DFT results

1. AlBiO4 (Cmmm): HSE12 calculated band-gap energy 1.86 eV
2. stannite-type CZTSe: PBEsol atomic volume 22.6 A^3/atom; vs lab value: volume 22.93 Å³/atom (diffraction)
3. Sn6SiC (P3m1), +1.5% equibiaxial strain in (0001): LAK electronic density of states near the Fermi level (within about 0.2 eV) 0.185 states/eV per atom
4. ordered MoGe0.25Sn0.75 (P-43m): PBEsol lowest q = 0 optical phonon frequency ν_opt (minus sign if imaginary) -58.07 cm⁻¹
5. Y2CuAu (Fm-3m), on the lattice of Y2CuGa: r²SCAN electronic density of states near the Fermi level (within about 0.2 eV) 0.527 states/eV per atom, average v_F 4.943 10⁵ m/s
6. FeWF6 (Fm-3m): PET-OMat-S (machine-learned potential) lowest q = 0 optical phonon frequency ν_opt (minus sign if imaginary) -30.47 cm⁻¹
7. Ag2ZnPbS2Te2 (Fmm2): r²SCAN density 6.062 g/cm³, mean nearest-neighbor separation 2.495 Å, a 7.759 Å, lattice parameter b 8.630 Å, unit cell dimension c 13.21 Å, mean distance d_avg of the 4 nearest atoms from the Pb site 2.898 Å
8. CuAl2AsS2 (I-4m2): r2SCAN+D3(BJ)+SOC calculated direct band gap 1.337 eV